Simulation summary

| compound | space group | method | V_RPA [A^3/atom] | lab value |
|---|---|---|---|---|
| Li2B2Se5 | C2/c | the RPA on the volume (on r2SCAN's orbitals) | 18.28 | volume 18.25 Å³/atom (diffraction) |
| Re2Ru3Os2Ir5 | Pm | the RPA on the volume (on r2SCAN's orbitals) | 14.05 | - |
| tetragonal URuIr2 | P4/mmm, tetragonal | the RPA on the volume (on r2SCAN's orbitals) | 16.17 | - |
| rhombohedral MoTcC2 | R-3m, rhombohedral | the RPA on the volume (on r2SCAN's orbitals) | 10.08 | - |
| SrTh2H6 | P-3m1 | the RPA on the volume (on r2SCAN's orbitals) | 14.03 | - |
| LiAlCl4 | I-4 | the RPA on the volume (on r2SCAN's orbitals) | 25.65 | LiAlCl4 (P21/c): volume 24.63 Å³/atom (diffraction) |
| Re3HSe4 | C2/m | the RPA on the volume (on r2SCAN's orbitals) | 20.32 | - |
| triclinic ZnCO3·5H2O | P-1, triclinic | the RPA on the volume (on r2SCAN's orbitals) | 8.03 | - |
| orthorhombic Mg2(BO3)(OH) | Pna21, orthorhombic | the RPA on the volume (on r2SCAN's orbitals) | 8.76 | - |
| triclinic ordered InTe0.5S2.5 | P1, triclinic | the RPA on the volume (on r2SCAN's orbitals) | 27.81 | - |
| orthorhombic sodium beryllate | Fmmm, orthorhombic | the RPA on the volume (on PBEsol's orbitals) | 10.78 | Na2BeO2 (P21): volume 11.89 Å³/atom (diffraction) |
| monoclinic NaBaBO3 | C2/m, monoclinic | the RPA on the volume (on PBEsol's orbitals) | 13.52 | volume 13.51 Å³/atom (diffraction) |